Measurements on ZnS (phase not stated) find a static permittivity of 8.32 (298 K, component 11, clamped, at 10 kHz).
Q: What does GGA-PBEsol give for ZnS (P63mc, hexagonal)?
A: The ε(0) is 9.0.

Task: estimate the GGA-PBEsol result for Sc2In2AlN5 (R3m, rhombohedral) (P = 8 GPa).
Answer: ε(0) 32.3

Task: estimate the GGA-PBEsol result for In2AlGaSe6 (P1) (remark: doubtful).
Answer: ε(0) 12.2

Task: estimate the GGA-PBEsol result for ordered Cd0.8Mg0.2Se (I-4m2, tetragonal) (remark: doubtful).
Answer: ε(0) 10.3

Task: estimate the GGA-PBEsol result for Sr2LuPO6 (Fm-3m, cubic) (initial space group R-3).
Answer: ε(0) 20.8

Experiment gives unstrained BaO (Fm-3m) a static permittivity of 34 (dielectric measurement up to radio frequencies).
Q: What does r²SCAN give for rock-salt BaO (Fm-3m, cubic) (biaxially strained by +1.2% in the (001) plane)?
A: The ε(0) is 91.9.

Q: What does GGA-PBEsol give for LuAsO4 (I41/amd, tetragonal) (P = 6 GPa)?
A: The ε(0) is 9.6.

Q: What does r²SCAN give for CsCaP (P4/nmm) (-0.5% biaxial strain in the (001) plane)?
A: The ε(0) is 11.4.

Task: estimate the r²SCAN result for Cu4TiTe4 (I-42m) (at 2 GPa).
Answer: ε(0) 12.9

Q: What does r²SCAN give for Cs2CaCd2S4 (C2/m) (+2.4% uniaxial strain along [100], other dimensions held)?
A: The ε(0) is 12.4.

In experiments on unstrained Mg2SiO4 (forsterite, Pnma), the static permittivity is 6.3 (at 1 MHz).
Q: What does r2SCAN+D4 give for Mg2SiO4 (Fd-3m, cubic) (biaxially strained by +2% in the (110) plane)?
A: The ε(0) is 8.0.

Task: estimate the r²SCAN result for RbCa2O6At (R-3) (on the lattice of RbSr2O6At).
Answer: ε(0) 10.1

Q: What does SOGGA11 give for B2PAs (P-4m2) (at 8 GPa) (remark: doubtful)?
A: The ε(0) is 10.2.

Experimentally, GeO2 (phase not stated) has a static permittivity of 7.44 (in the basal plane, 298 K, infrared).
Q: What does r2SCAN+D3(BJ)-ATM give for alpha-PbO2-type GeO2 (Pbcn, orthorhombic)?
A: The ε(0) is 12.9.

Q: What does r²SCAN give for ordered Mo0.75W0.25O3 (P1, triclinic) (biaxially strained by +1.5% in the (001) plane)?
A: The ε(0) is 19.4.

As measured, AgBr (Fm-3m) has a static permittivity of 12.5 (295 K).
Task: estimate the r²SCAN result for rock-salt AgBr (Fm-3m).
Answer: ε(0) 12.4